As measured, Ag1 I1 O3 (Pca21) has a band gap of 3.4 eV (approximate value). According to DD-RSH-CAM with spin-orbit coupling, Ag1 I1 O3 (Pca2$_1$) (r2SCAN+rVV10 optimized structure) has a calculated minimum vertical gap between the valence and conduction bands of 5.18 eV.
According to QSGW with the vertex, NaInTe$_2$ (sodium indium telluride) (I4/mcm) (r2SCAN+rVV10 optimized structure) has a calculated minimum vertical gap between the valence and conduction bands of 1.95 eV.
In the lab, Si (Fd-3m) shows a smallest direct gap of 3.4 eV (300 K). At the HSEsol level, diamond cubic Si (Fd$\bar{3}$m) shows a calculated minimum vertical gap between the valence and conduction bands of 3.29 eV.
According to B3LYP, Ba$_2$BiInS$_5$ (barium bismuth indium sulfide) (Cmc2$_1$) (r2SCAN+rVV10 optimized structure) has a calculated minimum vertical gap between the valence and conduction bands of 3.06 eV.
Measurements on Cs3Sb2Cl9 (orthorhombic beta phase, Pnma) find an optical gap of 2.98 eV (UV-vis diffuse reflectance). According to B3LYP, α-Cs$_3$Sb$_2$Cl$_9$ (P321) (r2SCAN+rVV10 optimized structure) has a calculated minimum vertical gap between the valence and conduction bands of 3.47 eV.
At the G0W0 from r²SCAN, plus r²SCAN's shift by spin-orbit coupling level, wurtzite-derived Zn$_2$PN$_3$ (r2SCAN-optimized structure) shows a calculated minimum vertical gap between the valence and conduction bands of 5.23 eV.
At the HSE06+D3 level, BaNd$_2$ZnO$_5$ (barium neodymium zinc oxide) (I4/mcm) (remark: 4f levels left out) shows a calculated minimum vertical gap between the valence and conduction bands of 4.74 eV.
Measurements on LiCl (Fm-3m) find a band gap of 9.4 eV (rock salt, mostly low-temperature values). At the r²SCANh level, rock-salt LiCl (Fm-3m) (on the r2SCAN structure) shows a calculated minimum vertical gap between the valence and conduction bands of 7.99 eV.
When Cs3Bi2Br9 (P-3m1) is measured, the band gap is 2.5 eV. At the G0W0 from r²SCAN level, Cs$_3$Bi$_2$Br$_9$ perovskite (r2SCAN+rVV10 optimized structure) shows a calculated minimum vertical gap between the valence and conduction bands of 4.12 eV.
When LiGaSe2 (Pna21) is measured, the band gap is 3.66 eV (at 80 K, from the optical absorption edge, on a single crystal). At the r²SCAN0 level, orthorhombic LiGaSe$_2$ (r2SCAN-optimized structure) shows a calculated minimum vertical gap between the valence and conduction bands of 4.16 eV.
At the HSE06+D3 level, Ba$_2$SmInTe$_5$ (barium samarium indium telluride) (Cmc2$_1$) (remark: 4f levels left out) shows a calculated minimum vertical gap between the valence and conduction bands of 1.34 eV.
At the rVV10 level, Cs2ZnGe3S8 (P21/c) (remark: it relaxed far from the starting structure) shows a calculated minimum vertical gap between the valence and conduction bands of 1.80 eV.
When As1 Rb3 S11 Ta2 (Cc) is measured, the optical gap is 2.21 eV (powder, electronic absorption spectroscopy). At the DFT (PBEsol) level, As1 Rb3 S11 Ta2 (Cc) shows a calculated minimum vertical gap between the valence and conduction bands of 1.86 eV.
According to BLYP, perovskite RbCoF$_3$ has a calculated minimum vertical gap between the valence and conduction bands of 0.78 eV.
At the HSE06 hybrid DFT level, Ba$_2$SmInSe$_5$ (barium samarium indium selenide) (Cmc2$_1$) (r2SCAN+rVV10 optimized structure) (remark: 4f levels left out) shows a calculated minimum vertical gap between the valence and conduction bands of 1.97 eV.
At the HSE06 hybrid DFT level, NaInSe$_2$ (sodium indium selenide) (R$\bar{3}$m) (r2SCAN-optimized structure) shows a calculated minimum vertical gap between the valence and conduction bands of 2.11 eV.
When CdTe (F-43m) is measured, the band gap is 1.56 eV (0 K). At the optB88-vdW level, zinc-blende CdTe (F$\bar{4}$3m) shows a calculated minimum vertical gap between the valence and conduction bands of 0.48 eV.
Experiment gives TlPbI3 (Cmcm) a band gap of 2.3 eV. At the G0W0 from PBE level, TlPbI$_3$ (thallium lead iodide) (Cmcm) (r2SCAN+rVV10 optimized structure) shows a calculated minimum vertical gap between the valence and conduction bands of 3.13 eV.
At the LAK level, K$_4$Nb$_2$S$_{11}$ (potassium niobium sulfide) (Pca2$_1$) (r2SCAN+rVV10 optimized structure) shows a calculated minimum vertical gap between the valence and conduction bands of 1.79 eV.
At the PBE0 level, orthorhombic ZnSiN$_2$ (Pna2$_1$) shows a calculated minimum vertical gap between the valence and conduction bands of 5.90 eV.
At the AM05 level, H2 Mg7 O16 Si4 (C2) shows a calculated minimum vertical gap between the valence and conduction bands of 4.44 eV.
According to an optimally tuned hybrid with spin-orbit coupling, Mg3 N4 Si1 Sr1 (I4$_1$/a) (r2SCAN-optimized structure) has a calculated minimum vertical gap between the valence and conduction bands of 4.64 eV.
Experimentally, NiF2 (P42/mnm) has a band gap of 9.0 eV. According to rVV10, rutile NiF$_2$ (P4$_2$/mnm) has a calculated minimum vertical gap between the valence and conduction bands of 1.55 eV.
According to PBE0, wulfenite (PbMoO4) (I41/a) has a calculated minimum vertical gap between the valence and conduction bands of 4.83 eV.
When RuS2 (Pa-3) is measured, the smallest direct gap is 1.85 eV. At the HSE06+D3 level, pyrite-type RuS$_2$ shows a calculated minimum vertical gap between the valence and conduction bands of 2.37 eV.
According to DD-RSH-CAM with spin-orbit coupling, Ba$_2$HgS$_5$ (barium mercury sulfide) (Pnma) (r2SCAN+rVV10 optimized structure) has a calculated minimum vertical gap between the valence and conduction bands of 3.32 eV.
In the lab, CsCdInTe3 (C2/c) shows a band gap of 1.78 eV (monoclinic). According to r²SCAN0, CsCdInTe$_3$ (cesium cadmium indium telluride) (C2/c) (r2SCAN+rVV10 optimized structure) has a calculated minimum vertical gap between the valence and conduction bands of 3.00 eV.
When B2 Fe2 O5 (P-1) is measured, the band gap is 3.6 eV (absorption edge from diffuse reflectance). At the CAM-B3LYP level, B2 Fe2 O5 (P$\bar{1}$) (lattice parameters and atomic positions from r2SCAN+U) shows a calculated minimum vertical gap between the valence and conduction bands of 7.13 eV.
According to revPBE, ZnBr$_2$ (zinc bromide) (I4$_1$/acd) (remark: it relaxed far from the starting structure) has a calculated minimum vertical gap between the valence and conduction bands of 3.61 eV.
Experimentally, Dy4 Ga1 S9 Sb1 (Aea2) has a band gap of 2.58 eV (orthorhombic). At the TASK level, Dy4 Ga1 S9 Sb1 (Aea2) (r2SCAN-optimized structure) (remark: 4f levels left out) shows a calculated minimum vertical gap between the valence and conduction bands of 3.29 eV.
Experiment gives CsDyZnTe3 (Cmcm) a band gap of 2.12 eV (approximate value). At the HSE06+D3 level, CsDyZnTe3 (Cmcm) (remark: 4f levels left out) shows a calculated minimum vertical gap between the valence and conduction bands of 2.01 eV.
Experimentally, Cs4PbBr6 (R-3c) has an optical gap of 3.6 eV (powder, 295 K, diffuse reflectance). At the HSE06 hybrid DFT level, zero-dimensional perovskite Cs4PbBr6 (R-3c) shows a calculated minimum vertical gap between the valence and conduction bands of 4.80 eV.